First-principles data

trigonal ordered Sn₀.₅Ge₁.₅C (P3m1, #156), +1.6% biaxial strain in the (0001) plane | r²SCAN | calculated energy band gap 0.0 eV
GaSbSeTe2 (C2/m) | BEEF-vdW | calculated energy band gap 0.3 eV
monoclinic silicon arsenide (C2/m, #12), at 1.5 GPa | r2SCAN+D3(BJ) | calculated energy band gap 1.0 eV; vs experimental value: SiAs (C2/m) at ambient pressure: band gap = 1.45 eV (powder, diffuse reflectance)
monoclinic Ag1 La2 Rh2 (P2/m, #10), +2.4% biaxial strain in the (001) plane | HSE12s | calculated energy band gap 0.0 eV
trigonal Ag1 Cl6 Cs1 Sn1 (P312, #149), +4.5% shear strain between [11-20] and [1-100] | HSE06 | calculated energy band gap 3.3 eV
cubic O6 Ra2 Sn1 Zr1 (Fm-3m, #225), +1% biaxial strain in the (001) plane | LC-ωPBE | calculated energy band gap 11.0 eV
hexagonal B1 C1 Hf1 (P6₃/mmc, #194) | LDA | calculated energy band gap 0.0 eV
tetragonal Al3 Au1 La1 (I4mm, #107) | r2SCAN+rVV10 | calculated energy band gap 0.0 eV; vs experimental value: band gap = 0 eV (a metal, no gap)
Zr3SSe5 (P3m1) | M08-SO | calculated energy band gap 3.3 eV
rhombohedral Ba1 Ga3 H3 Sn3 Sr2 (R3, #146) | MS0 | calculated energy band gap 0.4 eV
orthorhombic ordered Sc₀.₂₅Al₀.₇₅N (Amm2, #38), at 20 GPa | HSE06 | calculated energy band gap 4.1 eV
Ga8PAs6Sb (R3m), on the lattice of Al8PAs6Sb | HSE06 | calculated energy band gap 0.5 eV
In2AlN3 (I-4m2), +0.75% biaxial strain in the (001) plane | GW (G0W0 from r2SCAN) | calculated energy band gap 1.4 eV
tetragonal Ag2 Hf1 Li1 Na1 S4 (P-42m, #111) | HSE06 | calculated energy band gap 2.8 eV
monoclinic Ba1 Mg2 Zn2 (C2/m, #12) | LAK | calculated energy band gap 0.0 eV
tetragonal YNbO4 (I41/a), +0.8% biaxial strain in the (001) plane | PBE0 | calculated energy band gap 6.2 eV; vs experimental value: unstrained YNbO4 (monoclinic fergusonite, C2/c): band gap = 4.55 eV (powder, UV-vis diffuse reflectance)
monoclinic Ba1 N2 S2 Sr4 (C2/m, #12) | HSE06 | calculated energy band gap 1.7 eV
monoclinic Si4 Ta1 V1 (Cm, #8), on the lattice of TaNbSi4 | HISS | calculated energy band gap 0.0 eV
monoclinic In2 Na2 Se3 Te1 (C2, #5), on the lattice of Ag2In2TeSe3 | r²SCAN | calculated energy band gap 2.1 eV
cubic C1 Mn3 Zn1 (Pm-3m, #221), +2.4% biaxial strain in the (110) plane | HSE06 | calculated energy band gap 0.0 eV
HfNb2C2 (Immm) | LDA | calculated energy band gap 0.0 eV
In3GaSe3S (Cm), +1% uniaxial strain along [001] | HISS | calculated energy band gap 1.6 eV
cubic Au1 Sc3 (Pm-3n, #223) | WC | calculated energy band gap 0.0 eV
La2AuO2 (I4/mmm), on the lattice of Y2AuO2 | optB88-vdW | calculated energy band gap 0.0 eV
fluorite CdF2 (Fm-3m) | LDA | calculated energy band gap 3.0 eV; vs experimental value: band gap = 7.8 eV (an indirect gap, at an unstated temperature)
4H-zinc sulfide (P6₃mc, #186), +1% uniaxial strain along [11-20] | HSE12 | calculated energy band gap 3.8 eV; vs experimental value: unstrained ZnS (4H, P63mc): band gap = 3.85 eV
ScCo2In (Fm-3m) | LDA | calculated energy band gap 0.0 eV
tetragonal Br4 Ca1 Cs2 I2 Sr1 (I4/mmm, #139), on the lattice of Cs2SrMnI2Br4 | optB88-vdW+U+SOC | calculated energy band gap 3.9 eV
hexagonal As1 C1 Hf1 Ti1 (P-6m2, #187) | r²SCAN | calculated energy band gap 0.0 eV
trigonal Ir2 Ni1 (P-3m1, #164), on the lattice of RuIr2 | r2SCAN+rVV10 | calculated energy band gap 0.0 eV
orthorhombic Be1 Hg1 S2 (Pmn2₁, #31) | HSE06 | calculated energy band gap 2.0 eV
rhombohedral Ba3 Ni1 O4 (R-3c, #167), +2.4% uniaxial strain along [11-20], other dimensions held | HSEsol | calculated energy band gap 3.4 eV